First-principles data

compound, symmetry, case, observed, functional, remark, result
Ga4PAsSb2, "Pmm2, orthorhombic", -, -, DFT-PBEsol, -, bulk modulus 61 GPa
BeAg2TiS4, "I-42m, tetragonal", -, -, DD-RSH-CAM, -, computed band gap 2.4 eV
VZn3, "Pm-3m, cubic", -, -, HSEsol, -, density of states within about 0.2 eV of the Fermi level 0.391 states/eV per atom; mean Fermi velocity 4.620 10⁵ m/s
Al2InGa2As5, Cm, -2.4% biaxial strain in the (010) plane, -, DFT-HSE06, without LO-TO splitting, highest zone-center phonon 380 cm-1
Ta2TiFe3Co3Si3, "Imm2, orthorhombic", -, -, DFT-PBEsol, -, energy of mixing from TiFeCoSi and TaFeCoSi in the F-43m structure 1.763 meV/atom; Poisson's ratio (Hill average) 0.347; longitudinal speed of sound in a polycrystal 6.074 km/s; transverse speed of sound in a polycrystal 2.939 km/s; elastic Debye temperature 430.4 K
MoAlO4, "Cmmm, orthorhombic", at the lattice parameters of MoInO4, -, r2SCAN+rVV10, -, largest spin moment on one atom 0.949 μB
HfTiMnNi, "P4mm, tetragonal", -, -, DFT-r2SCAN, -, volume 14 Å³/atom
CsZnP, "P6_3/mmc, hexagonal", -, -, TASK, -, electron effective mass 0.40 m_e
VCoSi, F-43m, +2.4% biaxial strain in the (001) plane, -, DFT-HSE06, -, computed smallest direct gap 1.626 eV
CuAu-ordered CuGaS2, P-4m2, -, -, r2SCAN+D3(BJ), doubtful: it includes the strain energy of another functional's geometry, formation energy -0.7 eV/atom
Li5InO4, P2/m, -, -, HSE06+BSE, -, binding energy of the lowest direct exciton 0.818 eV; energy of the lowest bright exciton 4.357 eV; refractive index at 589 nm with excitons 1.915
Mg2ZnCu2O5, Imm2, -, -, DFT-HSE06, -, formation energy -1.5 eV/atom
MgAl2GeO6, "R3, rhombohedral", -, -, DFT-r2SCAN, -, formation energy -2.8 eV/atom
CdZn2SeTe2, P3m1, -, -, GLLB-SC, -, electron effective mass 0.09 m_e
hexagonal Na3Sb, P63/mmc, -, "band gap = 1.1 eV (hexagonal, n-type photocathode)", DFT-HSE06, -, computed smallest direct gap 0.997 eV
ZnLaPt, "P4/nmm, tetragonal", -, -, DFT-HSE06, doubtful: it includes the strain energy of another functional's geometry, formation energy -0.9 eV/atom
corundum-type V2O3, "R-3c, rhombohedral", (10-10)-plane biaxial strain: -1.2%, -, DFT-PBEsol, doubtful, lowest optical phonon at the zone centre (negative if imaginary) 220.2 cm⁻¹
Ca2YCu3, "P4/mmm, tetragonal", -, -, DFT-PBEsol, -, lowest optical phonon at the zone centre (negative if imaginary) 62.11 cm⁻¹; resistivity from phonons at 300 K (in the basal plane) 16.56 μΩ cm; resistivity from phonons at 300 K (along c) 35.74 μΩ cm; electron-phonon coupling constant λ 0.379; electrons' mean free path at 300 K 5.871 nm
Be5ZnO6, P31m, -, -, DFT-r2SCAN, -, formation energy -2.7 eV/atom
GaAl4N5, Imm2, -, -, DFT-r2SCAN, -, formation energy -1.4 eV/atom
La2Au3Ag, Pmm2, -, -, DFT-r2SCAN, -, "density of states within about 0.2 eV of the Fermi level 0.751 states/eV per atom; Drude plasma energy (mean over directions) 4.450 eV; resistivity times mean free path, ρλ (mean over directions) 13.81 10⁻¹⁶ Ω m²"
ZrSiSe, "P4/nmm, tetragonal", -, volume = 18.30 Å³/atom (diffraction), DFT (LDA), -, volume 18 Å³/atom
BaFeO3, Pm-3m, -0.75% biaxial strain in the (001) plane, -, BEEF-vdW, -, "density of states within about 0.2 eV of the Fermi level 0.242 states/eV per atom; spin polarisation near the Fermi level -14.11 %; largest spin moment on one atom 2.947 μB; energy relative to the unstrained cell 1.066 meV/atom; mean in-plane stress, positive in tension -1.739 GPa"
Hf3TaC, "Pm-3m, cubic", -, -, DFT-r2SCAN, -, lowest optical phonon at the zone centre (negative if imaginary) 99.67 cm⁻¹